Simulation summary

orthorhombic NbIrCoNi in Pmmm by DFT-LDA -> average volume per atom 12.5 A^3/atom
orthorhombic Co2NiCu2 in Imm2, +1% biaxial strain parallel to (010) by MACE-MPA-0 (machine-learned potential) -> average volume per atom 11.4 A^3/atom
trigonal CdZn3S2Se2 in P3m1 by PET-OMAD-S (machine-learned potential) -> average volume per atom 22.1 A^3/atom
orthorhombic ScPdZn in Cmcm by DFT (PBEsol) -> average volume per atom 16.7 A^3/atom
cubic Sr3AsSb in Pm-3m, under 0.5 GPa pressure by PBEsol+D3(BJ) -> average volume per atom 36.2 A^3/atom
trigonal ordered Ga0.875Al0.125N in P3m1, +1% biaxial strain parallel to (0001) by DFT (PBEsol) -> average volume per atom 11.4 A^3/atom
Mg2Pb in Fm-3m, at 1.5 GPa by PET-OMAD-S (machine-learned potential) -> average volume per atom 25.6 A^3/atom; vs expt.: Mg2Pb (Fm-3m) at ambient pressure: volume = 26.62 Å³/atom (diffraction)
zinc blende HgSe by Stillinger-Weber (force field) -> average volume per atom 28.1 A^3/atom; vs expt.: volume = 28.07 Å³/atom (diffraction)
monoclinic InGaAl2O6 in Cm, -1% uniaxial deformation along [100] by DFT (PBE) -> average volume per atom 11.5 A^3/atom
rhombohedral InBAsSb in R3m, under 1 GPa pressure by PET-OMat-S (machine-learned potential) -> average volume per atom 21.5 A^3/atom
tetragonal Ga2AlP3 in I-4m2 by DFT (PBEsol) -> average volume per atom 20.2 A^3/atom
rhombohedral ordered CdSe0.5Te0.5 in R3m by r2SCAN meta-GGA -> average volume per atom 32.0 A^3/atom
monoclinic LiAgF4 in P2_1/c, under 5 GPa pressure by DFT (PBEsol) -> average volume per atom 11.5 A^3/atom
orthorhombic Mg2SiO4 in Pbam by rigid-ion Morse (force field) -> average volume per atom 9.4 A^3/atom; vs expt.: Mg2SiO4 (Pnma): volume = 10.34 Å³/atom (296 K, diffraction)
delafossite ScCuO2 in R-3m, under 6 GPa pressure by DFT (PBEsol) -> average volume per atom 12.1 A^3/atom; vs expt.: ScCuO2 (R-3m) at ambient pressure: volume = 12.75 Å³/atom (diffraction)
trigonal Cu2InAlO4 in P-3m1 by SevenNet-0 (machine-learned potential) -> average volume per atom 12.2 A^3/atom